First-principles data

Task: estimate the PET-OMAD-S (machine-learned potential) result for Rb3AsSe4 (I-43m).
Answer: stiffness matrix element C11 28.78 GPa, stiffness matrix element C12 6.60 GPa and stiffness matrix element C44 -3.16 GPa

Task: estimate the TPSS result for B20 PtAl (P213) (+3.6% uniaxial strain along [111]).
Answer: density of states within about 0.2 eV of the Fermi energy 0.216 states/eV per atom, elastic strain energy 11.24 meV per atom and uniaxial tensile stress (negative in compression) 6.655 GPa

Q: What does SCAN give for CV2 (P-3m1)?
A: The cell volume per atom is 11 Å³/atom.
When CV2 (Pbcn) is measured, the volume is 10.99 Å³/atom (diffraction).

Q: What does DFT-HSE06 give for NiSnO3 (R-3) (-2.25% strain along [11-20], no Poisson relaxation)?
A: The frequency of the lowest Γ-point optical mode (negative values denote imaginary frequencies) is 152.7 cm⁻¹.

Task: estimate the WC result for zinc-blende BeO.
Answer: theoretical Eg (direct) 7.270 eV
When BeO (wurtzite, P63mc) is measured, the band gap is 10.6 eV.

Q: What does r2SCAN+rVV10 give for PdNiCu4 (P4/mmm)?
A: The density of states within about 0.2 eV of the Fermi energy is 0.439 states/eV per atom.

Q: What does PBEsol+D3 give for InN (+3% strain along [1-100], no Poisson relaxation)?
A: The elastic strain energy is 8.374 meV per atom and the uniaxial tensile stress (negative in compression) is 5.631 GPa.

Q: What does PET-OMAD-S (machine-learned potential) give for In3Ga5P2As6 (R3m) (+3.6% shear strain between [1-100] and [0001]) (remark: without LO-TO splitting)?
A: The highest phonon wavenumber at q = 0 (without LO–TO splitting) is 348 cm⁻¹.

Task: estimate the DFT-PBEsol result for Ta2O3 (C2/c) (remark: doubtful).
Answer: intrinsic resistivity at 300 K 83 μΩ cm

Q: What does DFT-r2SCAN give for SrBi2ZrO6 (R3) (at 8 GPa)?
A: The volume change is -8.746 %.

Task: estimate the PET-OMat-S (machine-learned potential) result for CdHg3SSe2Te (Cm).
Answer: bulk modulus 41 GPa

Task: estimate the DFT (LDA) result for AlB2-type ZrB2 (uniaxial [1-100] strain of -2.4%).
Answer: cell volume per atom 10 Å³/atom
Measurements on unstrained ZrB2 (P6/mmm) find a volume of 10.18 Å³/atom (diffraction).

Task: estimate the DFT-PBEsol result for Rb3TlCl4 (I4/mmm) ((100) in-plane biaxial strain of -1.5%) (remark: without LO-TO splitting).
Answer: highest phonon wavenumber at q = 0 (without LO–TO splitting) 143 cm⁻¹

Task: estimate the optB86b-vdW result for MgSc2C (R-3m) (lattice parameters set to MgSc2O values).
Answer: theoretical band-gap energy 0.0 eV

Task: estimate the DFT-PBEsol result for NaVI3 (P63/mmc) (remark: not the ground state; doubtful: the gap is so narrow that the bands may be crossed or inverted).
Answer: theoretical band-gap energy 0.1 eV

Task: estimate the PBEsol+D3(BJ) result for Ba2N (P4/nmm).
Answer: density of states within about 0.2 eV of the Fermi energy 0.597 states/eV per atom